TiCu5 (F-43m) (+1% uniaxial strain along [110]) was studied in LDA, where its electronic density of states near the Fermi level (within about 0.2 eV) equals 0.708 states/eV per atom.

Within SCAN, InGaAlN<sub>3</sub> (I4mm, #107) is found to have a directionally averaged hole effective mass (harmonic mean) of 0.695 mₑ.

Within GFN1-xTB (tight binding), ordered Hf<sub>0.5</sub>Zr<sub>0.5</sub>V<sub>3</sub>N<sub>4</sub> (Fmmm, #69) (remark: without LO-TO splitting) is found to have an ω<sub>max</sub>(Γ) of 738 cm-1.

filled skutterudite CaFe<sub>4</sub>Sb<sub>12</sub> was studied in WC (remark: doubtful: the average over energy may be far from the value at the Fermi level itself, and can even change the other way), where its electronic density of states near the Fermi level (within about 0.4 eV) equals 0.701 states/eV per atom.

In experiments on unstrained MgMoN2 (P63/mmc), the volume is 9.68 Å³/atom (298 K, diffraction). rocksaline MgMoN<sub>2</sub> (+1% strain applied along the [11-20] axis) was studied in LDA, where its volume per atom equals 9.4 A^3/atom.

In experiments on C6H8N2O2 (P21/c) at ambient pressure, the volume is 9.13 Å³/atom (100 K, diffraction). C<sub>6</sub>H<sub>8</sub>N<sub>2</sub>O<sub>2</sub> (P2<sub>1</sub>/c, #14) (under an applied pressure of 6 GPa) was studied in BEEF-vdW, where its volume per atom equals 7.4 A^3/atom.

Lu<sub>2</sub>NiZnO<sub>6</sub> (C2/m, #12) was studied in vdW-DF-cx, where its electron band mass equals 1.65 mₑ.

ordered MgS<sub>0.25</sub>Se<sub>0.5</sub>Te<sub>0.25</sub> (C222, #21) was studied in r2SCAN, where its electron band mass equals 0.24 mₑ.